Simulation summary

Ca2TiO4 (space group Pbam) by hybrid DFT (HSE06) -> theoretical band gap Eg 4.34 eV
CsLi2P (space group Pmmn, No. 59) by G0W0 from r²SCAN (with r²SCAN's spin-orbit coupling added) -> theoretical direct QP gap (G₀W₀+SOC) 2.06 eV, theoretical direct QP gap minus fundamental QP gap (G_0W_0, SOC included) 0.00 eV
FeZrF6 (space group P-1, No. 2), neutral Fe vacancy (V_Fe), Fe-rich by r²SCAN+U -> formation energy E_f 3.32 eV
TlCu4S3 (space group P4/mmm), (102) surface by DFT (PBEsol) -> surface energy 0.29 J/m²
AlSbTe (space group Pnma, No. 62) by HSE06 with spin-orbit coupling where it matters, at 300 K -> m*_DOS,h (HSE06) 0.78 mₑ
Ag2BeSnTe4 (space group I-42m, No. 121) by a search for surface states (r²SCAN+rVV10, from the crystal's gap and with no slab) (remark: with no slab calculated) -> theoretical Eg(surface, semilocal) 0.00 eV
antiperovskite Cu3ZnN by DFT (r2SCAN) -> theoretical band gap Eg 0.00 eV
Ge3Te4 (space group R-3m, No. 166) by r²SCAN+D4 -> exfoliation energy 18.8 meV Å⁻²
α-zirconium (space group P6_3/mmc, No. 194) by DFT (PBEsol) -> compression modulus 99 GPa; vs observed: bulk modulus = 95.3 GPa (hcp, 298 K, self-consistent average of single-crystal elastic constants)
CsYCdSe3 (space group Cmcm, No. 63) by hybrid DFT (HSE06) -> volume per atom 32.4 Å³/atom; vs observed: volume = 30.91 Å³/atom (153 K, diffraction)
Ge2Te3 (space group C2/m, No. 12) by r²SCAN+rVV10 -> volume per atom 35.4 Å³/atom
LaRhGe2 (space group Cmcm, No. 63) by DFT (r2SCAN) -> compression modulus 107 GPa
LaZn3Ge (space group I4mm, No. 107) by DFT (r2SCAN) -> total magnetic moment per atom 0.00 μB per atom
DyMn2Si2 (space group I4/mmm, No. 139) by DFT (r2SCAN) -> compression modulus 131 GPa
MgC20N2F28 (space group P-1, No. 2), Li incorporated on the Mg sublattice (Li_Mg) by the study of a defect (r²SCAN+rVV10, along one configuration coordinate) -> full width at half maximum of the defect emission at 300 K 0.44 eV, Huang-Rhys factor of the defect 3.8
silver sulphide (Ag2S) (space group Cmcm, No. 63) by hybrid DFT (HSE06) -> theoretical Eg^dir 1.87 eV, theoretical fundamental gap including spin–orbit effects 1.86 eV, density ρ 6.11 g cm⁻³; vs observed: Ag2S (P21/c): band gap = 1.1 eV (approximate value); Ag2S (acanthite, P21/c): density = 7.3 g/cm³ (specific gravity)
BiSnSe2Br (001) surface (space group Pnma, No. 62) by r²SCAN+rVV10 -> surface energy 0.15 J/m²
RbMn4S8 (space group R-3m, No. 166) by DFT (r2SCAN) -> elongation ratio of the Wulff shape 1, particle flatness (Wulff model) 2.23, dominant facet family's share of the equilibrium crystal shape (ECS) area 45 %, mean surface energy of the equilibrium morphology 0.271 J/m², energy of formation of a 5 nm nanocrystal -0.866 eV per atom
Pt3SnC32S16F48 (space group P-1, No. 2), without spin polarization by r²SCAN+D4 -> density ρ 2.87 g cm⁻³
NaPt3Si2 (space group Imm2) by DFT (r2SCAN) -> density ρ 11.12 g cm⁻³, energy above the lowest-energy combination of other phases -6 meV/atom, atomization energy per atom 5.30 eV per atom, N(EF) 0.32 per eV per atom
YMgHg2 (space group Fm-3m, No. 225) by DFT (r2SCAN) -> total magnetic moment per atom 0.00 μB per atom
cubic diamond (carbon) by hybrid DFT (HSE06) -> theoretical band gap Eg 5.30 eV; vs observed: band gap = 5.47 eV (diamond, 300 K)
LuScO2I2 (space group C2/m, No. 12) by r²SCAN+rVV10 -> total magnetic moment per atom 0.00 μB per atom
Sr3FeN3 (space group P6_3/m, No. 176) by DFT (r2SCAN) -> shear elastic modulus 36 GPa, E-modulus 91 GPa